- K2NiF4-type Ca₂SiO₄: hybrid DFT (HSE06) (remark: without LO-TO splitting) highest zone-center phonon 741 cm-1
- NbWMo₂Si₈ in Pmmm, #47: DFT (r2SCAN) electron-phonon coupling constant λ 0.236, electrons' mean free path at 300 K 10.65 nm
- Ga2NP in R3m, +3% biaxial strain in the (0001) plane, other dimensions held: DFT (PBEsol) (remark: without LO-TO splitting) highest zone-center phonon 597 cm-1
- SrMgAuSi₂ in I4̄m2, #119: hybrid DFT (HSE06) density of states within about 0.2 eV of the Fermi level 0.188 states/eV per atom
- YNbO4 in P2/c, at 5 GPa: DFT (r2SCAN) lattice constant a 5.069 Å, lattice constant b 5.353 Å, lattice constant c 5.269 Å, density 5.736 g/cm³, mean distance to the nearest neighbour 1.959 Å, shortest distance from O to its first shell of neighbours 1.852 Å [measured: YNbO4 (β-fergusonite, C2/c) at ambient pressure: density = 5.57 g/cm³ (calculated from cell)]
- GdAuF₆ in R3̄, #148: DFT (PBEsol) (remark: doubtful: the cells may be in different spin or electronic states, so their differences needn't come from the stated change; without LO-TO splitting) highest zone-center phonon 538 cm-1
- Pb₂CuS₃ in Immm, #71: HSE12 density of states within about 0.2 eV of the Fermi level 0.095 states/eV per atom, shear modulus (Hill average) 25.32 GPa, Young's modulus (Hill average) 66.42 GPa, Poisson's ratio (Hill average) 0.312, longitudinal speed of sound in a polycrystal 3.660 km/s, transverse speed of sound in a polycrystal 1.914 km/s
- CsRb₂Cl₃ in P3̄m1, #164: N12 elastic constant C33 22.70 GPa, elastic constant C44 10.12 GPa, Poisson's ratio (Hill average) 0.269, longitudinal speed of sound in a polycrystal 2.835 km/s, transverse speed of sound in a polycrystal 1.593 km/s, elastic Debye temperature 156.6 K
- MgZrGa₂ in P4/mmm, #123: DFT (PBEsol) elastic constant C13 61.11 GPa, elastic constant C33 183.6 GPa, elastic constant C44 67.26 GPa, Drude plasma energy (mean over directions) 5.473 eV, Drude plasma energy (in the basal plane) 5.287 eV, Drude plasma energy (along c) 5.828 eV
- In₃GaP₄ in Pmm2, #25: mTASK calculated smallest direct gap 2.010 eV [measured: In0.75Ga0.25P (P63mc): band gap = 1.6 eV (nanostructure, 10 K, photoluminescence assigned to band-to-band emission)]
- HfCuSi₂ in P4/nmm, #129, +1.2% biaxial strain in the (001) plane: PET-OMat-S (machine-learned potential) volume 15.5 Å³/atom
- Mg₅STe₄ in I4̄, #82: DD-PBE0 calculated band gap 3.59 eV
- half-Heusler YPtSb: DFT (r2SCAN) volume 23.8 Å³/atom [measured: volume = 23.05 Å³/atom (diffraction)]
- ZrTiAu in I4mm: DFT (r2SCAN) (remark: without LO-TO splitting) highest zone-center phonon 256 cm-1
- LaBiRuAlO₆ in R3, #146, at 3 GPa: DFT (r2SCAN) magnetic moment 0.10 μB/atom
- Ag2AuTeSe3Br in Cm: DFT (r2SCAN) energy of mixing from Ag3TeSe3Br and Au3TeSe3Br in the R3m structure -6.286 meV/atom
- fluorite-type LaH₂ in Fm3̄m, #225: DFT (r2SCAN) lattice constant a 5.667 Å, density 5.144 g/cm³, mean distance to the nearest neighbour 2.454 Å, mean distance from La to its 8 nearest neighbours 2.454 Å [measured: a = 5.667 Å (fluorite, X-ray diffraction), density = 5.14 g/cm³ (fcc)]
- Sr₂ZnCd₃Al₂Si₂ in C2, #5: r2SCAN+D3(BJ) calculated band gap 0.00 eV
- NbTi₂RuN₄ in P3m1, #156: PET-MAD-S 1.6 (machine-learned potential) shear modulus (Hill average) 147.9 GPa, Young's modulus (Hill average) 373.2 GPa, elastic constant C11 395.8 GPa, elastic constant C12 171.2 GPa, elastic constant C13 158.0 GPa, elastic constant C33 616.9 GPa
- Zn₄SeTe₃ in I4̄2m, #121: HLE16 mean electronic relative permittivity 6.095, long-wavelength refractive index (mean over directions) 2.469
- Zr₂NiPb in P2₁/m, #11: r2SCAN+rVV10 calculated band gap 0.00 eV
- Cd4HgSeTe4 in I-4m2: SOGGA (remark: doubtful: the gap is so narrow that the bands may be inverted) electron effective mass 0.03 m_e
- ScFeO3 in Amm2: AM05 (remark: not the ground state) magnetic moment 0.92 μB/atom
- PtInSi in F4̄3m, #216: PET-MAD-S 1.6 (machine-learned potential) shear modulus (Hill average) 20.68 GPa, Young's modulus (Hill average) 58.67 GPa, elastic constant C11 150.2 GPa, elastic constant C12 104.6 GPa, elastic constant C44 19.38 GPa, Poisson's ratio (Hill average) 0.418
- WMoSi2C4 in P3m1, +2% uniaxial strain along [0001], other dimensions held: DFT (PBEsol) density of states within about 0.2 eV of the Fermi level 0.422 states/eV per atom, energy relative to the unstrained cell 6.985 meV/atom, uniaxial stress, positive in tension 9.597 GPa
- FeMn₄ in I4/m, #87, at 4 GPa: PET-OMat-S (machine-learned potential) volume 10.9 Å³/atom
- Mg2CdSe2Te in Cmc21, -3% uniaxial strain along [100]: DFT (r2SCAN) volume 28.9 Å³/atom
- ZnIn₂TiO₆ in R3, #146: DFT (r2SCAN) volume 11.6 Å³/atom
- AuPt₂ in P3̄m1, #164: DFT (r2SCAN) formation energy 0.04 eV/atom
- Cu₃Sn in Pm3̄m, #221: LDA (VWN) density of states within about 0.2 eV of the Fermi level 0.290 states/eV per atom, mean Fermi velocity 10.79 10⁵ m/s
- La₂Ni₂Sn in Immm, #71, on the lattice of La2Pd2Sn: HISS+SOC calculated band gap 0.00 eV
- CaCoOS in Cmc2₁, #36: DFT (r2SCAN) lattice constant a 3.739 Å, lattice constant b 6.493 Å, lattice constant c 10.96 Å, density 3.673 g/cm³, mean distance to the nearest neighbour 2.072 Å, shortest distance from Ca to its first shell of neighbours 2.273 Å